DFT results

Gd2GeO5 (space group C2/c)
functional: r2SCAN
shear modulus G: 49.4 GPa
tensile modulus: 121 GPa
Poisson's ratio (μ): 0.23
ρ: 6.63 g/cm3
K: 70.7 GPa
universal anisotropy index (5G_V/GR + KV/KR − 6): 0.93
experiment: Gd2GeO5 (P21/c): density 7.07 g/cm³

ordered AgGa0.5Al0.5 (space group R3m, no. 160)
functional: r2SCAN
real dielectric function ε1(633 nm): -20
Im(ε) at 633 nm: 24

Bi2O4Zn (space group P42/mbc, no. 135)
functional: r2SCAN
shortest Bi–O bond length: 2.07 Å
shortest Zn–O bond length: 2.11 Å

LiN4RuSr2 (space group P21/m, no. 11)
functional: r2SCAN
DOS effective mass md* of the conduction band: 9.5 mₑ
effective density of states in the conduction band at 300 K: 7.3e+20 cm^-3
separation between the lowest conduction band and the next one of the same spin: 0.00 eV
valence-band hole effective mass: 4.1 mₑ
valence-band density-of-states effective mass: 10 mₑ
effective density of states in the valence band at 300 K: 8.5e+20 cm^-3

CaCl5MnRb (space group C2/c, no. 15)
functional: r2SCAN+U+rVV10
volume per atom: 30.0 Å³ per atom

CuHfNaS3 (space group P21/m, no. 11)
functional: r2SCAN with spin–orbit coupling
r²SCAN energy gap with spin-orbit interaction: 0.62 eV
experiment: CuHfNaS3 (Pnma): band gap 1.5 eV (powder, diffuse reflectance)

CsMo2O8V (space group P-3m1, no. 164)
functional: r2SCAN+U
mean Cs Bader volume: 35.5 Å^3
mean V Bader volume: 7.8 Å^3
mean Mo Bader volume: 11.6 Å^3
mean O Bader volume: 18.0 Å^3

InPd4Sb (space group Pnma, no. 62)
functional: r2SCAN
bulk resistivity times mean free path along the axis where the product is largest: 28.3 ×10⁻¹⁶ Ω m²

Ga2MgPd2 (space group C2/c, no. 15)
functional: r2SCAN
Vzz(Mg): -1.39 ×10²¹ V/m²
EFG asymmetry parameter η at the Mg site: 0.14
absolute value of the nuclear quadrupole coupling constant of magnesium: 6.70 MHz
highest NQR transition frequency for Mg: 2.00 MHz
Vzz(Pd): -7.05 ×10²¹ V/m²
EFG asymmetry parameter η at the Pd site: 0.89

Li6PaO6 (space group R-3m)
functional: r2SCAN
average interband ε₂ between 800 and 2500 nm: 2.2

gallium sesquioxide (Ga2O3) (space group P63/mmc, no. 194)
functional: r2SCAN
average electron effective mass: 0.25 mₑ
experiment: Ga2O3 (β, C2/m): electron mass 0.28 m_e (single crystal, approximate)

Br2CsFGe (space group Cm, no. 8)
functional: r2SCAN+rVV10 shifted to the HSE06 gap
computed absorption threshold measured from the band-gap energy: 0.02 eV
lowest photon energy with direct absorption coefficient α_dir ≥ 10 μm⁻¹: 2.91 eV
linear absorption coefficient (direct transitions, 589 nm): 0.00 per μm
ideal solar cell efficiency for a 0.5 μm thick absorber with direct absorption only: 10.3 %

Pt9SbSc2 (space group P4/mmm, no. 123)
functional: r2SCAN
remark: metallic, and in good metals electrons carry most of the heat
B/G: 2.84
longitudinal sound velocity vL: 4.31 km/s
transverse speed of sound: 2.11 km/s
vm: 2.37 km/s
Debye temperature θD: 280 K
minimum lattice thermal conductivity: 0.75 W/m-K

Y2Au4CdIn (space group P4/mmm)
functional: r2SCAN
density of states at the Fermi level with spin-orbit coupling: 0.41 per eV per atom

monoclinic RbH2PO4 (space group P21/m)
functional: r2SCAN
4p-projected electron count per Rb site in the occupied bands: 6.0
VBM-referenced center of mass of the occupied Rb 4p partial DOS: -8.31 eV
1s-projected electron count per H site in the occupied bands: 0.4
VBM-referenced center of mass of the occupied H 1s partial DOS: -7.77 eV
3p-projected electron count per P site in the occupied bands: 1.1
VBM-referenced center of mass of the occupied P 3p partial DOS: -5.06 eV

ordered Rb0.5Na0.5NH2 (space group Pnma, no. 62)
functional: r2SCAN+rVV10
volume per atom: 11.9 Å³ per atom

B6Ba3O16Si2 (space group P-1, no. 2)
functional: HSE06
computed E_gap: 7.37 eV

Al6CuGa2 (space group Immm, no. 71)
functional: r2SCAN
ε″ (interband, 0.5 eV): 31
ε″ (interband, 0.75 eV): 20
ε″ (interband, 1 eV): 12
ε″ (interband, 1.25 eV): 15
ε″ (interband, 1.5 eV): 25
ε″ (interband, 2 eV): 38

Al2FeIr2MnV2 (space group P-4m2, no. 115)
functional: r2SCAN
absolute value of the nuclear quadrupole coupling constant of manganese: 0.950 MHz
highest NQR transition frequency for Mn: 0.285 MHz
Vzz(Fe): 1.13 ×10²¹ V/m²
EFG asymmetry parameter η at the Fe site: 0.00
Vzz(Al): 0.19 ×10²¹ V/m²
EFG asymmetry parameter η at the Al site: 0.77

Ba2Rh3PdSn4 (space group P-4m2)
functional: r2SCAN
L*: 77
redness (a*): 3
b* (CIELAB color): 11
CIE 1976 a,b chroma: 12

szmikite (MnSO4·H2O)
functional: r2SCAN+U
B/G: 2.23
longitudinal sound velocity vL: 5.10 km/s
transverse speed of sound: 2.70 km/s
vm: 3.02 km/s
Debye temperature θD: 407 K
minimum lattice thermal conductivity: 1.2 W/m-K

Br8Cs2Mg3 (space group C2/m, no. 12)
functional: HSE06
computed E_gap: 4.99 eV

MnZrCl6 (space group R-3)
functional: HSE06
size of the largest magnetic moment inside any manganese atomic sphere: 4.50 μB

AuLa4SSe2 (space group P2/m, no. 10)
functional: r2SCAN+rVV10
elastic stiffness constant C11: 108 GPa
elastic stiffness constant C12: 48.0 GPa
elastic stiffness constant C13: 56.3 GPa
elastic stiffness constant C22: 112 GPa
elastic stiffness constant C23: 60.8 GPa
elastic stiffness constant C33: 98.8 GPa